DFT results

## cubic AlLaO3 in Pm-3m
GW (G0W0@PBE) results
computed bandgap: 4.62 eV
expt.: AlLaO3 (perovskite): band gap = 5.6 eV (d-state bandgap)

## GaInN2 in Cm
DFT-PBE results
computed bandgap: 0.34 eV
expt.: In0.5Ga0.5N (alloy, wurtzite, P63mc): band gap = 1.75 eV (film, 295 K, optical absorption)

## BaHf2O6Pb in P4/mmm
HSE06@PBE results
remark: doubtful: the step to a band edge, which was taken from another method's bands, may not hold here
computed bandgap: 4.89 eV

## B-type Gd2O3
DFT-PBEsol results
computed bandgap: 2.89 eV
expt.: optical gap = 5.1 eV (roughly, at an unstated temperature, by electron energy-loss spectroscopy, on a thinned polycrystal)